Simulation summary

Ba2YTaO6 (I4/m) was studied in DFT-r2SCAN, where its calculated minimum direct energy gap equals 4.09 eV. Measurements on Ba2YTaO6 (Fm-3m) find a band gap of 4.6 eV (powder, diffuse reflectance).